First-principles data

- Ba8LaYC10 [P4], on the lattice of Ba8LaYO10: DFT (r2SCAN) computed E$_{gap}$ 0.00 eV
- trigonal Pb$_3$Cl$_4$Br$_2$ [P-3m1]: CAM-B3LYP computed E$_{gap}$ 6.64 eV
- tetragonal Rb$_2$CdGeO$_4$ [I-4]: DD-RSH-CAM computed E$_{gap}$ 5.82 eV
- hexagonal La$_2$PtP$_2$ [P6$_3$/mmc], lattice fixed to that of La$_2$PtAs$_2$: MS0 computed E$_{gap}$ 0.00 eV
- cubic nickel ditelluride (NiTe$_2$) [Pa-3], lattice fixed to that of PdTe$_2$: PBEsol+U computed E$_{gap}$ 0.00 eV; vs measured: unstrained NiTe2 (P-3m1): band gap = 0 eV (a metal, no gap)
- tetragonal LiZn$_2$GaS$_4$ [I-42m], -0.8% (100) biaxial strain: hybrid DFT (HSE06) computed E$_{gap}$ 3.73 eV
- tetrafluoromethane phase II, at 6 GPa: HSE06+D3 computed E$_{gap}$ 12.79 eV
- trigonal MgPb$_3$Sn$_2$Se$_6$ [P3m1], under uniaxial strain of +2% in the [11-20] direction, other dimensions fixed: SCAN computed E$_{gap}$ 0.23 eV
- trigonal Ta$_2$ZrS$_2$Se$_4$ [P3m1]: HSE06+D3(BJ) computed E$_{gap}$ 0.00 eV
- orthorhombic Ce$_2$Cu$_2$O$_2$TeS [Imma]: DFT (r2SCAN) computed E$_{gap}$ 0.00 eV
- cubic NaVBr$_6$ [F-43m]: HSEsol computed E$_{gap}$ 1.13 eV
- W3S2 [I4/mmm]: HSE03+SOC computed E$_{gap}$ 0.00 eV
- tetragonal La$_2$NP [P4/nmm], at 2 GPa: DFT (r2SCAN) (remark: doubtful: the gap is so narrow that the bands may be crossed or inverted) computed E$_{gap}$ 0.04 eV
- LaNiGa3 [I4mm], -0.75% uniaxial strain along [001]: mBEEF computed E$_{gap}$ 0.00 eV
- trigonal GePtS$_2$Te$_2$ [P-3m1], lattice fixed to that of GeSnS$_2$Te$_2$: vdW-DF-C09 computed E$_{gap}$ 0.00 eV
- tetragonal Ti$_3$AuIn$_2$ [P4/mmm], +3% (001) biaxial strain: WC computed E$_{gap}$ 0.00 eV
- La2Co2Ga [R-3m]: DFT (PBEsol) computed E$_{gap}$ 0.00 eV
- tetragonal Au$_2$GaAsSe$_4$ [I-4]: DFT (r2SCAN) computed E$_{gap}$ 0.52 eV
- rhombohedral tin(IV) selenide (SnSe$_2$) [R-3m]: HSE06+D3 (remark: doubtful: two programs disagree under rev-vdW-DF2) computed E$_{gap}$ 1.18 eV; vs measured: SnSe2 (phase not stated): band gap = 1.0 eV (single crystal, indirect, forbidden transitions, optical absorption)
- trigonal NbW$_3$S$_5$Te$_3$ [P3m1], +1.5% (0001) biaxial strain: DFT-LDA computed E$_{gap}$ 0.00 eV
- triclinic C$_4$H$_{20}$Cl$_6$Ir$_2$O$_6$ [P-1]: r2SCAN+D3(BJ) computed E$_{gap}$ 2.47 eV
- tetragonal Mn$_2$GeSe$_4$ [I-42m]: DFT (r2SCAN) (remark: doubtful: it relaxed to a cell whose proportions differ from the given one's by over 8%) computed E$_{gap}$ 1.63 eV
- orthorhombic Fe$_2$CoNi$_5$ [Pmmm], uniaxially strained by -2.4% along [001]: DFT (PBEsol) computed E$_{gap}$ 0.00 eV
- monoclinic SrCuCrS$_3$ [P2$_1$/m], 90° spin spiral: DFT (PBEsol) computed E$_{gap}$ 0.35 eV